Within DFT-HSE06, magnesium metagermanate ilmenite is found to have a volume per atom of 9.7 A^3/atom. Experiment gives it a volume of 9.67 Å³/atom (diffraction).